DFT results

Calculations on HfO₂ (space group P4₂/nmc) (+2% equibiaxial strain in (001)) with GGA-PBEsol yield an average volume per atom of 11.1 Å³ per atom. In experiments on unstrained HfO2 (P21/c), the volume is 11.53 Å³/atom (diffraction).
Calculations on FeB-type TiSi (under an applied pressure of 6 GPa) with GGA-PBE yield a longest Si bond length in the first coordination shell of 2.731 Å and a ΔV/V0 of -3.757 %.
Calculations on RbCdF3 (space group Pm-3m) (-2.25% biaxial strain in the (110) plane) with r2SCAN meta-GGA yield a CBM effective mass of 0.44 m_e.
With GGA-PBEsol, we obtain for vacancy-ordered double perovskite SnCs₂Cl₆ (space group Fm-3m) (uniaxial strain ∥ [001]: +1.6%) (remark: without LO-TO splitting) a highest Γ-point phonon frequency of 294 cm-1. Experiment gives unstrained SnCs2Cl6 (vacancy-ordered double perovskite, Fm-3m) a highest zone-centre phonon of 308 cm⁻¹ (powder, Raman spectroscopy).
Calculations on Pd5Al3 (space group Pbam) with GGA-PBE yield a mean density of states in a window of roughly ±0.4 eV centred on EF of 0.308 states/eV per atom.
Calculations on SrZrV2O8 (space group C2/m) with PBE+U yield a maximum local spin moment of 0.000 Bohr magnetons.
With GGA-PBE, we obtain for a 2D sheet of MgSnO₂ (biaxially strained in plane by -1%) a total energy per atom referenced to zero strain of 1.126 meV atom⁻¹ and an avg. in-plane σ2D (tension > 0) of -1.009 N/m.
Calculations on Fe₃Y (space group R-3m) (+1.6% equibiaxial strain in (0001)) with r2SCAN+rVV10 yield a calculated electronic band gap of 0.00 eV.